First-principles data

InGaN2 (R3m) | HSE06@PBE | computed smallest direct gap: 1.174 eV; vs experiment: In0.5Ga0.5N (alloy, wurtzite, P63mc): band gap 1.75 eV (film, 295 K, optical absorption)
barium tin titanium oxide Ba2SnTiO6 (P4/mmm), pressurized to 2 GPa | MS2 | volume: 13.2 Å³/atom
platinum cobalt boride PtCoB2 (Pmn21) | DFT (PBEsol) | density of states within about 0.2 eV of the Fermi level: 0.402 states/eV per atom
Ti4MoN5 (R-3m) | DFT (PBE) (remark: doubtful) | density of states within about 0.2 eV of the Fermi level: 0.421 states/eV per atom